DFT results

formula, space group, case, functional, remark, result, experimental value
ZnSi(OH)6, Pc, -, r2SCAN+rVV10, -, atomic volume 6.8 Å³/atom, -
CsNaMnI₄, I222, -, r2SCAN+U+rVV10, -, density ρ 3.82 g cm⁻³; ΔE vs. competing phases 58 meV atom⁻¹, -
BaSrTc₂O₆, P4/mmm, -, DFT (r2SCAN), -, ΔHf -2.42 eV/atom, -
NaHg₄As₃, R-3m, -, DFT (r2SCAN), -, density ρ 8.37 g cm⁻³; ΔE vs. competing phases 122 meV atom⁻¹; crystal binding energy relative to isolated atoms 1.47 eV/atom; density of states at the Fermi energy 0.13 per eV per atom, -
full-Heusler DyPd₂Sb, -, -, DFT (PBE), -, ΔHf -0.85 eV/atom, -
RbMn₂AlO₆, P-31c, -, r2SCAN+rVV10, the magnetic order is undecided, total magnetic moment per atom 0.60 Bohr magnetons per atom, -
WFeSi, Pnma, -, DFT (r2SCAN), -, ΔHf -0.16 eV/atom, -
Cs₃PtI, Pm-3m, -, "HSE06, on r2SCAN+rVV10's cells", -, dE_g/dP (HSE06) -415.5 meV per GPa, -
CeSnSe₄, Imm2, -, r2SCAN+rVV10, -, density ρ 5.66 g cm⁻³; ΔE vs. competing phases 75 meV atom⁻¹; crystal binding energy relative to isolated atoms 4.21 eV/atom, -
ReOs₃B, P-3m1, -, DFT (r2SCAN), -, shear elastic modulus 271 GPa; elastic modulus 665 GPa, -
cubic antiperovskite Sr₃SbN, -, -, hybrid DFT (HSE06), -, theoretical bandgap 0.96 eV, "optical gap 1.15 eV (at an unstated temperature, by diffuse reflectance, on a powder)"
Fr4Sn2S5, Cm, -, DFT (r2SCAN), -, ΔHf -1.07 eV/atom, -
holmium sesquisulfide (Ho₂S₃), R-3c, -, r2SCAN+rVV10, 4f moments left out, total magnetic moment per atom 0.00 Bohr magnetons per atom, -
K2Tl2Ni3Cl10, C2/m, -, r2SCAN+U, -, density ρ 3.99 g cm⁻³; ΔE vs. competing phases 9 meV atom⁻¹, -
Ca₂Pt₉B₅, P-6m2, -, DFT (r2SCAN), -, atomic volume 15.2 Å³/atom, -
Ba₃Tm₄O₉, R3, "gap: HSE06, wavelength: 589, thickness: 500", DFT (PBE), 4f levels left out, theoretical Kane energy at the minimum direct band gap 1.10 eV, -
Na2LiCuS2, Ibam, -, DFT (PBE), -, ΔHf -0.93 eV/atom, -
diarsenic trioxide (As₂O₃), P2₁, -, "PET-MAD, harmonic (on a structure that the potential relaxed and DFT didn't)", -, "wavenumber of the lowest-lying q = 0 optical phonon computed with an ML potential (negative for an unstable mode) 14 1/cm; highest zone-centre mode wavenumber from an ML force field neglecting LO/TO splitting 797 1/cm; phonon ω_min over cell-doubling q (ML potential, < 0 if imaginary) 5 1/cm; highest phonon wavenumber calculated with a machine-learning force field 821 1/cm", As2O3 (P21/c): highest zone-centre phonon 814 cm⁻¹ (Raman)
Zn₂GeS₄, I-4, -, DFT (PBE), -, total magnetic moment per atom 0.00 Bohr magnetons per atom, -
LiBe2BO4, Pc, -, DFT (r2SCAN), -, total magnetic moment per atom 0.00 Bohr magnetons per atom, -
double perovskite Ba₂MgTeO₆, -, -, DD-r2SCANH with spin-orbit coupling, -, theoretical bandgap 5.49 eV, -
Ba2ZnWO6, R-3m, -, hybrid DFT (HSE06), -, theoretical minimum direct band gap 4.54 eV, -
La2Rh9B6, P6/mmm, -, DFT (PBE), -, density ρ 8.81 g cm⁻³; ΔE vs. competing phases -74 meV atom⁻¹; crystal binding energy relative to isolated atoms 6.38 eV/atom; density of states at the Fermi energy 0.24 per eV per atom, -
rhodium vanadate (RhVO₄), P-42₁m, -, hybrid DFT (HSE06), -, theoretical bandgap 1.35 eV, -